First-principles data

| compound | space group | case | expt. | method | result |
|---|---|---|---|---|---|
| InAlNSb | P3m1 | - | - | HSE03 | calculated band gap 0.00 eV |
| W2PtAl5 | P4/mmm | - | - | LDA | density of states within about 0.2 eV of the Fermi level 0.531 states/eV per atom |
| delafossite CuInO2 | R-3m | - | - | LDA | bulk modulus 149 GPa |
| MgZn2O3 | I-4m2 | -1% biaxial strain parallel to (100) | - | LDA | volume 11.5 Å³ per atom |
| TiHfCO | P4/mmm | - | - | SevenNet-0 (machine-learned potential) | lowest optical phonon at the zone centre (negative if imaginary) 106.6 cm⁻¹ |
| TaWNb2 | Fm-3m | on the lattice of TaWMo2 | - | r2SCAN | calculated band gap 0.00 eV |
| InYNAs | P3m1 | - | - | PBEsol | hole mass (harmonic mean over directions) 0.194 m_e |
| CsK3Br4 | Pm-3m | - | - | PBE | formation energy -1.83 eV per atom |
| GeSSe | P3m1 | uniaxially strained by -1.5% along [0001] | - | PBEsol+D3 | energy relative to the unstrained cell 0.731 meV/atom; uniaxial stress, positive in tension -0.525 GPa |
| wurtzite BP | P63mc | +1.6% biaxial strain in the (11-20) plane | BP (F-43m): smallest direct gap = 4.25 eV (film, photo- and electroreflectance) | PBE | calculated smallest direct gap 2.557 eV |
| rock-salt ZrN | - | -2% biaxial strain parallel to (001) | - | r2SCAN | resistivity times mean free path, ρλ (in the basal plane) 6.399 10⁻¹⁶ Ω m²; resistivity times mean free path, ρλ (along c) 6.761 10⁻¹⁶ Ω m²; energy relative to the unstrained cell 20.09 meV/atom; mean in-plane stress, positive in tension -14.16 GPa |
| VNbCN | R3m | - | - | PET-OMat-S (machine-learned potential) | formation energy -0.74 eV per atom |